Computed values

MgMnPt2 (space group Pmmm), at 1.5 GPa by HSE -> magnetic moment 0.0 μB per atom
Sn2MoS2Se4 (space group #164) by LDA (VWN) -> magnetic moment 0.0 μB per atom
MnAl2S2Se2 (space group #1) by BEEF-vdW -> magnetic moment 0.7 μB per atom
CoSnF6 (space group #148) by HSEsol -> magnetic moment 0.4 μB per atom
PdNi2Ga (space group #123), (110)-plane biaxial strain: -1.6% by AM05 -> magnetic moment 0.2 μB per atom
B2 MnRh, (110)-plane biaxial strain: +1.6% by HSEsol -> magnetic moment 2.4 μB per atom
Mn5HgS2Te4 (space group #156), keeping the Cd5HgS2Te4 lattice by LDA -> magnetic moment 2.1 μB per atom
Fe3Ge (space group #225), +2.4% strain along the [111] axis, no transverse cell relaxation by r2SCAN+rVV10 -> magnetic moment 1.8 μB per atom; vs measured: unstrained Fe3Ge (Fm-3m): saturation moment per atom 1.323 μB (saturation magnetisation)
NbReSe2Te2 (space group P3m1) by r²SCAN -> magnetic moment 0.1 μB per atom
CoNiAg4 (space group #123) by r2SCAN+rVV10 -> magnetic moment 0.4 μB per atom
NaTbO2 (space group #141) by r2SCAN+SOC -> magnetic moment 1.5 μB per atom
MgRuO4Cl (space group #12) by rev-vdW-DF2 -> magnetic moment 0.1 μB per atom
Mn2CoAl (space group #216), -1% [001] uniaxial strain by PBEsol+SOC -> magnetic moment 1.8 μB per atom; vs measured: unstrained Mn2CoAl (F-43m): saturation moment per atom 0.5 μB (polycrystal, 5 K, SQUID magnetometry)
TiAlC2 (space group #156), keeping the WAlC2 lattice by HSE -> magnetic moment 0.2 μB per atom
CaMnF6 (space group #148), (0001)-plane biaxial strain: +1% by r2SCAN+rVV10 (remark: doubtful: it relaxed to a cell whose proportions differ from the given one's by over 8%) -> magnetic moment 0.4 μB per atom
CaNiMnGe2 (space group #119) by LDA (remark: doubtful: the cells may be in different spin or electronic states, so their differences needn't come from the stated change) -> magnetic moment 0.2 μB per atom